Calculated properties

PBEsol predicts that Ga3In3P2As4 in P3m1, trigonal ((11-20) in-plane biaxial strain of +0.8%) has an atomic volume of 25 Å^3/atom.
SevenNet-l3i5 (machine-learned potential) gives vacancy-ordered double perovskite Rb2SeBr6 in Fm-3m, cubic (uniaxial ε_[111] = +2.4%, ε⊥ = 0) an E(ε) − E(0) of 0.960 meV per atom and a uniaxial stress σ (positive in tension) of 0.334 GPa.
r2SCAN+D3(BJ) predicts that PbH3Cl in Cmc21 (at 1 GPa) has a theoretical bandgap energy of 3.8 eV.
WC gives Mg3CuO4 in Cmmm a magnetization M of 0.1 μ_B/atom.
HSE06 gives NaTlIn2Cl4 in P2/m (remark: doubtful) a harmonic average of the effective mass of holes over crystal directions of 0.333 m_e.
r²SCAN predicts that Fe3Ge2 in R-3m, rhombohedral (up-up-down spin configuration) has a magnetization M of 0.5 μ_B/atom. When Fe1.5Ge (alloy, Ni2In type, P63/mmc) is measured, the saturation moment per atom is 0.84 μB.
PET-MAD-S 1.6 (machine-learned potential) predicts that KCdCO3F in P-6m2 has an atomic volume of 14 Å^3/atom. In experiments on it, the volume is 14.44 Å³/atom (293 K, diffraction).
r²SCAN gives Zn3HgS4 in P3m1, trigonal ((0001) in-plane biaxial strain of -1%) a lowest q = 0 optical phonon frequency ν_opt (minus sign if imaginary) of 27.75 cm-1.
r²SCAN predicts that FePO4 (iron phosphate) in C2, monoclinic has a magnetization M of 0.0 μ_B/atom.
HSE06 gives Ga3Au5 in P4/mmm, tetragonal a density of electronic states g(E) within roughly 0.2 eV on either side of the Fermi level of 0.258 states/eV per atom.
MACE-MPA-0 (machine-learned potential) predicts that Al2Ni3PtHf2 in P3m1, trigonal has an elastic modulus C44 of 64.81 GPa, a Poisson's ratio (Hill) of 0.317, a longitudinal wave velocity of the polycrystalline aggregate of 4.997 km/s, a transverse acoustic velocity vT in polycrystalline form of 2.588 km/s and an elastic-constant Debye temperature TD of 348.4 K.
HSE06 predicts that BiBaBS4 in C2/m, monoclinic has an atomic volume of 26 Å^3/atom. Experiment gives BiBaBS4 (C2/m) a volume of 24.76 Å³/atom (293 K, diffraction).
PBEsol predicts that V2Ti2C3N in R-3m, rhombohedral has a bulk modulus B of 306 GPa.
r²SCAN predicts that CrSn2O6 in P42/mnm (-2.4% uniaxial strain along [110]) has a maximum atom-resolved spin moment of 2.086 Bohr magnetons, a median of the energy distribution of optical transitions of 5.060 eV, an E(ε) − E(0) of 8.652 meV per atom and a uniaxial stress σ (positive in tension) of -10.03 GPa.
revTPSS gives Bi2TeI in R-3m (remark: doubtful: it includes the strain energy of another functional's geometry) a ΔEf of -0.3 eV per atom.
r²SCAN predicts that Mg2SrAs2O8 in R-3, rhombohedral has a harmonic average of the effective mass of holes over crystal directions of 2.984 m_e.